Simulation summary

post-perovskite calcium stannate by r2SCAN+D3(BJ)-ATM -> CBM effective mass 0.35 m_e
monoclinic lead hafnate (P21/m), (010) face, film thickness 10.3 Å by TASK -> calculated direct gap E_g,dir 4.114 eV [experimental value: bulk PbHfO3 (perovskite, Pbam): band gap 3.4 eV (optical measurement)]
monoclinic Hg2AsCl2 (C2/m), neutral Hg-on-Cl antisite (site 2 of 3), 40-atom supercell, elemental reference states by DFT (PBEsol) -> defect formation energy 1.83 eV
IrRhZnAl (F-43m) by PET-OMAD-S (machine-learned potential) -> formation enthalpy -0.69 eV per atom
cubic Rb2NaTlF6 (Fm-3m), substitutional Pb on the Tl site, 1-in-4 replacement by evGW0@r2SCAN -> calculated E_gap (HOMO-LUMO) 3.576 eV
tetragonal TiMo2Al2 (P4/mbm), (100) face, film thickness 13.5 Å by r2SCAN+SOC -> E_surf 2.82 J/m^2
rhombohedral cadmium chloride (R-3m), 2D sheet, N = 3 layers by DFT-LDA -> CBM effective mass 0.36 m_e
hexagonal RuIr (P-6m2), (11-20) face, film thickness 6.8 Å by HSE12s -> calculated E_gap 0.00 eV
Mg5TiIr6, thin (001)-oriented layer, ~13 Å slab cut parallel to {110} of the cubic parent structure, with Cd occupying the outermost Mg sites by r2SCAN meta-GGA -> N(E) within ~0.2 eV of E_F 0.414 states/eV per atom
vanadium dioxide(R), substitutional Rh on the vanadium site, 1-in-8 replacement by DFT (PBEsol) -> substitutional energy 4.28 eV
monoclinic SrVO3 (P21/m), (010) face, film thickness 5.9 Å by r2SCAN meta-GGA -> maximum local spin moment 0.826 Bohr magnetons
orthorhombic Sr3AgIn (Cmcm) by DFT (PBEsol) -> Debye temperature derived from elastic moduli 166.1 K